Calculations on SrO2 (strontium peroxide) in Immm with DD-r2SCANH with spin-orbit coupling yield a computed band gap of 6.17 eV.
Calculations on L10 MnGa in P4/mmm with r2SCAN yield a bulk modulus B of 100 GPa.
Calculations on ZnCN2 in I-42d with the study of doping limits (r2SCAN+rVV10, against HSE06's band edges) yield an n-type pinning energy below the CBM of 0.87 eV and a lowest Fermi level attainable by p-type doping, referenced to the VBM of 1.31 eV.
Calculations on ZnNi7Ge12O32 in Cm with r2SCAN+U yield a formation energy per atom of -1.68 eV per atom.
With HSEsol, we obtain for Al7BiIn24N32 in P1 a computed band gap of 1.04 eV.
Calculations on Al2Mg2S5 in P-3m1 with r2SCAN yield an ionisation energy of a hydrogen-like donor of 147.7 meV, a donor Bohr radius of 5.9 Å and a static relative permittivity ε_r screening a point charge of 8.2.
With r2SCAN+rVV10, we obtain for SrZnO2 (strontium zinc oxide) in Pnma a magnetic moment per atom of 0.00 μB per atom.
With r2SCAN, we obtain for La2Ni9Sb in Cmmm a G of 60 GPa and an elastic modulus of 157 GPa.
With r2SCAN+rVV10, we obtain for PtSbTe in P213 (remark: with spin-orbit coupling) an energy above the lowest-energy combination of other phases of 59 meV per atom.
Calculations on a (211)-oriented surface of CeB4 (cerium tetraboride) in P4/mbm with r2SCAN yield a surface energy of 2.11 J/m^2.
Calculations on the (010) surface of TiGeSi in Cmcm with RPBE yield a ΔE_ads of undissociated H2O at the RPBE level of -0.06 eV.
With a fit to the RPA's screening (on r2SCAN's bands), we obtain for monoclinic lithium stannate a screening parameter μ of 1.40 Å⁻¹.
Calculations on CrTi4S8 in C2/m with r2SCAN yield a D_calc of 3.54 g/cm³, an energy above the lowest-energy combination of other phases of -5 meV per atom, a cohesive energy (E_coh) of 5.03 eV per atom and an electronic density of states at the Fermi level N(E_F) of 0.39 per eV per atom.
Calculations on Te2O5 (ditellurium pentoxide) in P21 with HSE06+D3 yield a computed band gap of 3.40 eV.
Calculations on Ca11CrO16Sr4 in I4/mmm with r2SCAN0 yield a formation energy per atom of -3.01 eV per atom.
Calculations on Al3N5Sr3 in P-1 with r2SCAN yield a r2SCAN high-frequency relative permittivity of 4.89.
With HSE06, we obtain for As3Cd4Cs in P4/mmm a computed min. direct gap of 0.83 eV.
Calculations on the (0001) SSb3Zr5 surface in P63/mcm with r2SCAN+rVV10 yield a surface energy of 1.40 J/m^2.
With r2SCAN+rVV10, we obtain for the (01-12) InS3Sm surface in R3c a surface energy of 0.61 J/m^2.
Calculations on Cd9Hg2Sr in I41/amd with r2SCAN yield a magnetic moment per atom of 0.00 μB per atom.
With r2SCANh, we obtain for As8Ba8CrF8Zn7 in I-4m2 a D_calc of 5.70 g/cm³ and an energy above the lowest-energy combination of other phases of 8 meV per atom.
With r2SCAN+rVV10, we obtain for the (0001) K6PtSb2 surface in R-3m a work function φ of 1.72 eV.
Calculations on D022 VPt3 in I4/mmm with r2SCAN yield a formation energy of the most stable exchange antisite pair of 0.71 eV.
Calculations on Fe5Ni7 in C2/m with r2SCAN (remark: 55% if the elements aren't told apart) yield a largest {hkl} Wulff area fraction of 29 %.
Calculations on Sn2Te3Tl in Immm with r2SCAN yield a magnetic moment per atom of 0.00 μB per atom.
Calculations on Bi4GeTe7 in P-3m1 with r2SCAN+rVV10 yield a formation energy per atom of -0.23 eV per atom. As measured, it has a formation enthalpy of -191 kJ/mol (quantitative DTA).
Calculations on Co4Fe3Si in I-4m2 with r2SCAN yield a highest magnetic moment on any atom of 2.86 μB, a net magnetization of 1.97 T, an abs(P(E_F)) of 45 % and an energy of the lowest non-ferromagnetic order relative to the ferromagnetic state of 184 meV per magnetic atom.
Calculations on ZrTiPd in Amm2 with r2SCAN+rVV10 yield a bulk modulus B of 138 GPa.
Calculations on RbAg3Al2 in Cmcm with BEEF-vdW yield a formation energy per atom of -0.07 eV per atom.
Calculations on Cu2HgSSnTe3 in Cm with HSE06 yield a computed band gap of 0.36 eV.
With HSE06, we obtain for AsCu3S4 in P-43m a computed band gap of 1.18 eV. When AsCu3S4 (phase not stated) is measured, the band gap is 1.24 eV (298 K).
Calculations on GeHf8Se32Te7 in C2/m with LDA yield a formation energy per atom of -0.64 eV per atom.